Computed values

At the r2SCAN level, Ir3RuO8 [Immm] (+3% uniaxial strain along [100]) shows a volume of 10.7 Å³ per atom.
At the PBEsol level, Sr₂La₂NiW₂O₁₂ [R-3m] (20 GPa) shows a volume of 11.0 Å³ per atom.
At the PET-MAD-S 1.6 (machine-learned potential) level, In2CoNiSn2 [R3m] (+1.6% biaxial strain in the (11-20) plane) shows a volume of 19.7 Å³ per atom.
At the r2SCAN+D3(BJ) level, W₄Se₅Te₃ [P3m1] (ε_biax = +2% in the (0001) plane) shows a volume of 23.0 Å³ per atom.
According to HSE06, cubic zinc peroxide (+3% [111] uniaxial strain) has a volume of 9.9 Å³ per atom.
At the r2SCAN level, In₄GaN₅ [I-4] (ε_biax = -1.2% in the (001) plane) shows a volume of 14.5 Å³ per atom.
At the HSE06 level, Pt₂Sn₅ [R-3m] shows a volume of 23.6 Å³ per atom.
According to r2SCAN+rVV10, TaVSn₂Se₈ [P-1] has a volume of 24.5 Å³ per atom.
At the PET-MAD-S 1.6 (machine-learned potential) level, Pd₃Bi₂Se₂ [C2/m] (+0.75% [001] uniaxial strain) shows a volume of 22.4 Å³ per atom.
At the PBEsol level, SrPtGa₆ [P4/mmm] shows a volume of 19.2 Å³ per atom.
According to PBEsol, RhGa₂Al₆ [P-62m] has a volume of 16.2 Å³ per atom.
At the LDA level, Mg₄CoCu₃ [P4/mmm] shows a volume of 13.8 Å³ per atom.
At the r2SCAN level, Ga₂SiO [I-42d] shows a volume of 16.6 Å³ per atom.
According to PBEsol, Sr₃HfTiO₇ [I4mm] has a volume of 13.7 Å³ per atom.
Measurements on SrSnO3 (Pnma) find a volume of 13.07 Å³/atom (diffraction). According to SevenNet-l3i5 (machine-learned potential), strontium stannate [Imma] has a volume of 13.8 Å³ per atom.
At the PBEsol level, beryllium diphosphide [P2₁/c] (ε_biax = -0.5% in the (010) plane) shows a volume of 15.9 Å³ per atom.
Measurements on unstrained PuGe2 (I41/amd) find a volume of 19.36 Å³/atom (diffraction). At the PBEsol level, PuGe2 [C2/c] (+1.5% uniaxial strain along [001]) (remark: doubtful: the cells may differ in a second way, such as a distortion that only some of them made, so their differences needn't come from the stated change) shows a volume of 20.5 Å³ per atom.
According to SevenNet-l3i5+D3(BJ) (machine-learned potential), Sr₂NiH₄ [I4/mmm] has a volume of 13.8 Å³ per atom.
At the HSE06 level, Cd5Hg2Te7 [R3m] shows a volume of 35.3 Å³ per atom.
According to optB88-vdW, Sc₂SbS [R-3m] has a volume of 21.5 Å³ per atom.
At the LDA level, ScZr₂Au₃Al₃ [Amm2] (ε_biax = +2% in the (001) plane) shows a volume of 18.1 Å³ per atom.
According to r2SCAN, LaNi₂Ge [Cmcm] (ε_biax = +0.8% in the (001) plane) has a volume of 18.0 Å³ per atom.
According to PBEsol, PbMn₂Cl₆ [P-31m] (-2% [0001] uniaxial strain) has a volume of 24.5 Å³ per atom.
According to r2SCAN, PtMoO₄ [P2/c] has a volume of 11.2 Å³ per atom.
At the MS-PBEl level, SnTi3C2Se2 [P3m1] shows a volume of 15.6 Å³ per atom.
At the PBEsol level, LuCu₂Si [Cmcm] shows a volume of 15.2 Å³ per atom.
At the PBEsol level, VCrMoMn [P4₂/mmc] shows a volume of 12.4 Å³ per atom.
According to PET-OMat-S (machine-learned potential), Fe3Co2Ni7 [C2] (+1% biaxial strain in the (001) plane) has a volume of 11.2 Å³ per atom.
At the PBEsol level, FePt₂B [Pnma] shows a volume of 12.1 Å³ per atom.
According to PBEsol, ZrTiIr [Imma] has a volume of 17.1 Å³ per atom.
According to CHGNet 0.3.0 (machine-learned potential), Ge₃Si₃C₂ [Pmm2] (remark: doubtful: it relaxed to a cell whose proportions differ from the given one's by over 8%) has a volume of 15.7 Å³ per atom.
According to HSE06, Pt₃Ir₂PdNi₆ [Pmm2] (remark: doubtful: the cell isn't fully relaxed) has a volume of 13.3 Å³ per atom.